First-principles data

When Au2Bi (Fd-3m) is measured, the volume is 20.87 Å³/atom (diffraction).
Task: estimate the GGA-PBEsol result for C15 Au2Bi.
Answer: atomic volume 21.1 Å³ per atom

Task: estimate the rev-vdW-DF2 result for Mn2BiP2 in #194.
Answer: atomic volume 16.9 Å³ per atom

Q: What does MACE-MPA-0 (machine-learned potential) give for Fe2CoPt in #38 (uniaxially strained by +1.5% along [001])?
A: The atomic volume is 13.0 Å³ per atom.

Task: estimate the WC result for ordered Si0.5Sn0.5 in #51.
Answer: atomic volume 27.1 Å³ per atom